Computed values

At the MS2 level, fluorite-type AuAl2 shows a cell volume per atom of 18.1 A^3/atom. When AuAl2 (Fm-3m) is measured, the volume is 18.00 Å³/atom (diffraction).
At the GGA-PBE level, Mn6PbGaC2 (P4/mmm) shows a cell volume per atom of 11.8 A^3/atom.
At the GGA-PBEsol level, Al2 Bi1 La3 O9 (P4/mmm) shows a cell volume per atom of 12.8 A^3/atom.
According to GGA-PBEsol, TiNiAl2 (Fm-3m) (remark: doubtful) has a cell volume per atom of 13.7 A^3/atom.
At the GGA-PBEsol level, O8 Si3 Sn1 (P1) shows a cell volume per atom of 18.9 A^3/atom.
According to GGA-PBEsol, Ta4CrC5 (R-3m) has a cell volume per atom of 10.5 A^3/atom.
According to LAK, rutile HfO2 has a cell volume per atom of 12.6 A^3/atom. Measurements on HfO2 (P21/c) find a volume of 11.53 Å³/atom (diffraction).
At the GGA-PBE level, GeSb2Se2Te2 (R-3m) shows a cell volume per atom of 27.9 A^3/atom.
At the PBE+U level, Cu1 Eu5 Sb3 (P6_3/mcm) shows a cell volume per atom of 32.3 A^3/atom.
At the SevenNet-l3i5 (machine-learned potential) level, Co2 O4 Pd1 Pt1 (C2/m) shows a cell volume per atom of 10.8 A^3/atom.
At the rigid-ion Morse (force field) level, cubic perovskite BaZrO3 (+2.4% (110) biaxial strain) shows a cell volume per atom of 15.2 A^3/atom. In experiments on unstrained BaZrO3 (Pm-3m), the volume is 14.73 Å³/atom (diffraction).
At the MACE-MPA-0 (machine-learned potential) level, Si1 V1 (Cmmm) shows a cell volume per atom of 13.0 A^3/atom.
According to PET-OMat-S (machine-learned potential), Al12 Mo1 Ti2 W1 (P4/mmm) has a cell volume per atom of 15.4 A^3/atom.
According to GGA-PBEsol, AgInTe2 (R-3m) has a cell volume per atom of 26.1 A^3/atom. In the lab, AgInTe2 (I-42d) shows a volume of 33.02 Å³/atom (diffraction).
According to PET-MAD-S 1.6 (machine-learned potential), antifluorite K2Te has a cell volume per atom of 45.2 A^3/atom. Measurements on it find a volume of 45.15 Å³/atom (diffraction).
At the EAM (force field) level, Co9 Mo1 Ta1 Ti1 (P4mm) shows a cell volume per atom of 12.4 A^3/atom.
At the LDA level, Al1 As1 Ga1 Sb1 (P3m1) shows a cell volume per atom of 25.0 A^3/atom.
According to GGA-PBE, S4 Sn1 Ti1 (Imma) (-1% strain applied along the [100] axis) has a cell volume per atom of 22.3 A^3/atom.
At the GGA-PBE level, cubic CsSnI3 shows a cell volume per atom of 50.1 A^3/atom. When CsSnI3 (Pnma) is measured, the volume is 43.59 Å³/atom (300 K, diffraction).
At the PET-OMat-S (machine-learned potential) level, Ba2 Fe1 Nb1 O6 (P4/mmm) (+1.2% strain applied along the [001] axis) (remark: not the ground state) shows a cell volume per atom of 14.1 A^3/atom.
At the GFN1-xTB (tight binding) level, As2 Ga2 In1 P1 (P3m1) (+2% strain applied along the [11-20] axis) shows a cell volume per atom of 24.2 A^3/atom.
According to vdW-DF-C09, NbPCl (P-6m2) (at 1.5 GPa) has a cell volume per atom of 18.2 A^3/atom.
According to r²SCAN, Ge2 Mo1 Nb1 Si2 (Pm) (-0.75% (001) biaxial strain) has a cell volume per atom of 15.3 A^3/atom.
At the PET-OMat-S (machine-learned potential) level, fcc Ir (Fm-3m) shows a cell volume per atom of 14.5 A^3/atom. As measured, it has a volume of 14.15 Å³/atom (diffraction).